Calculated properties

At the r²SCAN+rVV10, against HSE06's band edges level, lead substituting for bismuth (Pb(Bi)) in BiCoC₃O₃ (No. 141) shows an energy separation between the deepest defect level and the nearest band edge of 0.82 eV, an acceptor level above the VBM of 0.82 eV, a defect capture barrier Eb (classical) of 0.86 eV and an acceptor PL peak energy of 1.08 eV.

According to r2SCAN, Y4Pt3Ga (Pm) has an atomic volume of 22.5 Å3/atom.

At the HSE06 level, M'-type YTaO₄ shows a calculated minimum vertical gap between the valence and conduction bands of 6.12 eV. When YTaO4 (C2/c) is measured, the optical gap is 5.0 eV (single crystal, absorption edge from Tauc plots of polarized transmittance).

At the r2SCAN level, chalcopyrite MgSiP₂ (No. 122) shows a density of 2.28 g/cm³, an energy relative to competing phases of -76 meV atom⁻¹ and a cohesion energy of 3.82 eV atom⁻¹. Measurements on it find a density of 2.3 g/cm³ (chalcopyrite, 298 K, X-ray).

At the r2SCAN level, a (112) slab of ScPd₅Sn (No. 123) shows a surface energy γ of 1.45 J m⁻².

According to r2SCAN, CuSi64 (R-3m) has a compression modulus of 97 GPa.

According to DD-r²SCANH with spin-orbit coupling, Mg₂GeSiN₄ (No. 31) has a calculated Eg of 4.89 eV.

At the the study of a defect in HSE06 (in r²SCAN's lattice) level, manganese substituting for indium (Mn(In)) in bixbyite In₂O₃ (No. 206) shows a donor ionisation energy EC − ED calculated with HSE06 of 1.19 eV and a HSE06 ionization energy of the deepest defect level, measured from the nearer band edge of 1.19 eV.

At the r2SCAN level, the (100) surface of NbNi3 (Pmmn) (no spin) shows a surface energy γ of 2.38 J m⁻².

At the HSE06 level, rucklidgeite (PbBi₂Te₄) (No. 166) shows a calculated minimum vertical gap between the valence and conduction bands of 0.94 eV and a calculated Eg (with SOC) of 0.10 eV. Experiment gives PbBi2Te4 (R-3m) a band gap of 0.23 eV (an indirect gap, at 17 K, by angle-resolved photoemission, on a single crystal).

At the r2SCAN level, ScNi₅ (No. 191) shows a compression modulus of 178 GPa.

According to r²SCAN+U, Cu₁₅Mg₈NiO₃₂ (No. 12) (remark: the magnetic order is undecided) has a net spin moment of 0.02 μB/atom.

At the r2SCAN level, Ni3Pt4Ga (I4/mmm) shows a current spin polarization (I_maj − I_min)/(I_maj + I_min) of 34 %, a minimum plasma frequency over all directions of 4.21 eV, a highest Drude plasma frequency along any direction of 4.83 eV, a ρ0λ of 10.8 10⁻¹⁶ Ω m², a resistivity times electron mean free path along the axis where the product is smallest of 9.8 10⁻¹⁶ Ω m² and a resistivity scaling figure of merit ρ0 × λ (worst axis) of 13.6 10⁻¹⁶ Ω m².

At the r2SCAN level, a dilute Cl solute in rock-salt TaC (Fm-3m) shows a ΔH_sol(Cl on C site) of 2.75 eV, a ΔH_sol(Cl on C site) at saturation of 4.51 eV and a ΔV per Cl-for-C substitution of 11.6 Å^3.

According to r²SCANh, PbCu₁₆Zn₇Si₈S₃₂ (No. 8) has an atomic volume of 18.3 Å3/atom.

According to RPBE against the same mixture relaxed again, CaZrGe2O7 (C2) (compare: mixture) has an energy above the competing-phase mixture (RPBE) of -55 meV atom⁻¹.

At the r²SCAN+rVV10 level, ScPt₂In (No. 225) shows a shear modulus μ of 30 GPa and a Young's modulus (Y) of 85 GPa.

At the r²SCAN+U level, Ca₇CuNi₁₂O₃₂ (No. 8) (remark: the magnetic order is undecided) shows a maximum local magnetic moment of 0.58 μ_B, a magnetisation μ0M of 0.02 T and a FM stabilisation energy against the most favourable competing order of 0.0 meV per magnetic atom.

At the r²SCAN, against HSE06's band edges level, palladium substituting for bismuth (Pd(Bi)) in BiNbO₄ (No. 52) shows a donor level below the CBM of 3.44 eV, an acceptor level above the VBM of 1.77 eV and an energy separation between the deepest defect level and the nearest band edge of 1.77 eV.

At the HSE06 level, CuIn₃P₂S₂ (No. 115) shows a calculated minimum vertical gap between the valence and conduction bands of 1.03 eV and a calculated Eg (with SOC) of 1.02 eV.

According to HSE06, Pb₂SbCl (No. 166) has a calculated Eg of 0.11 eV.

At the r²SCAN+rVV10 level, GeIr2O6 (C2/m) shows an E_f of -1.05 eV atom⁻¹.

According to r2SCAN, petzite Ag₃AuTe₂ has a density of 9.00 g/cm³, an energy relative to competing phases of 0 meV atom⁻¹ and a cohesion energy of 2.86 eV atom⁻¹. In experiments on Ag3AuTe2 (I4132), the density is 9.214 g/cm³ (petzite, cubic, 298 K, X-ray density).

At the r²SCAN, of the electrons alone, at long wavelengths level, CuMg₂AlSe₄ (No. 31) shows an index of refraction of 2.315 and a Δn of 0.052.